Calculations on trigonal W2CrSe4Te2 in P3m1 with HSE06 (remark: not the ground state; doubtful) yield a calculated widest DOS gap near the Fermi level E_F of 1.164 eV and a calculated energy of the lowest unoccupied state relative to the highest occupied state of 1.164 eV. With RS-DDH, we obtain for tetragonal MoOBr4 in I4 a calculated widest DOS gap near the Fermi level E_F of 1.253 eV and a calculated energy of the lowest unoccupied state relative to the highest occupied state of 1.253 eV. Calculations on a Zr atom occupying a Ca lattice site in scheelite-type CaWO4 (doped with 25% zirconium) with HSE06 (remark: doubtful: the moment doesn't fit the electron count, so bands are partly filled on this k-mesh) yield a calculated widest DOS gap near the Fermi level E_F of 3.101 eV, a calculated energy of the lowest unoccupied state relative to the highest occupied state of 0.000 eV, a net magnetic moment of the simulation cell (spin only) of 1.5 Bohr magnetons and a largest local magnetic moment (spin contribution) of 0.489 Bohr magnetons. With HSE06, we obtain for cubic KTaO3 a calculated widest DOS gap near the Fermi level E_F of 3.499 eV and a calculated energy of the lowest unoccupied state relative to the highest occupied state of 3.499 eV. As measured, it has a band gap of 3.6 eV (powder, diffuse reflectance absorption spectroscopy). With vdW-DF2, we obtain for kesterite Cu2ZnSnS4 (remark: doubtful) a calculated widest DOS gap near the Fermi level E_F of 0.502 eV. With DD-r2SCANH, we obtain for Co substituting for P in Mg2PN3 in Cmc21 (8.33% Co) a calculated widest DOS gap near the Fermi level E_F of 3.373 eV and a calculated energy of the lowest unoccupied state relative to the highest occupied state of 3.373 eV. In the lab, undoped Mg2PN3 (Cmc21) shows a band gap of 5.0 eV (powder, diffuse reflectance). With optPBE-vdW, we obtain for a Sb atom occupying an In lattice site in orthorhombic InS in Pnnm (site fraction 1/16) a calculated widest DOS gap near the Fermi level E_F of 0.294 eV and a calculated energy of the lowest unoccupied state relative to the highest occupied state of 0.294 eV. In the lab, undoped InS (β, orthorhombic, Pnnm) shows a band gap of 2.07 eV (indirect). Calculations on a Sn atom occupying a P lattice site in monoclinic Sr2P2O7 in C2/m (doped with 25% tin) with HSE06 yield a calculated widest DOS gap near the Fermi level E_F of 3.454 eV, a calculated energy of the lowest unoccupied state relative to the highest occupied state of 1.729 eV, a net magnetic moment of the simulation cell (spin only) of 1 Bohr magnetons and a largest local magnetic moment (spin contribution) of 0.826 Bohr magnetons. With HSE06, we obtain for a B atom occupying an Al lattice site in orthorhombic In3Ga3Al2N8 in C222 (site fraction 1/4) a calculated widest DOS gap near the Fermi level E_F of 2.136 eV and a calculated energy of the lowest unoccupied state relative to the highest occupied state of 2.136 eV. Calculations on an In atom occupying a Zn lattice site in ilmenite-type ZnTiO3 (site fraction 1/8) with vdW-DF2 yield a calculated widest DOS gap near the Fermi level E_F of 2.856 eV and a calculated energy of the lowest unoccupied state relative to the highest occupied state of 0.058 eV. Experimentally, undoped ZnTiO3 (R-3) has a band gap of 3.1 eV. Calculations on a neutral Rb vacancy in orthorhombic Rb2PdCl3I in Amm2 (28-atom supercell) with HSE06 yield a calculated widest DOS gap near the Fermi level E_F of 1.565 eV, a calculated energy of the lowest unoccupied state relative to the highest occupied state of 0.893 eV, a net magnetic moment of the simulation cell (spin only) of 1 Bohr magnetons and a largest local magnetic moment (spin contribution) of 0.273 Bohr magnetons. With HSE06, we obtain for monoclinic InGa4As2Sb3 in Cm a calculated widest DOS gap near the Fermi level E_F of 0.494 eV and a calculated energy of the lowest unoccupied state relative to the highest occupied state of 0.494 eV.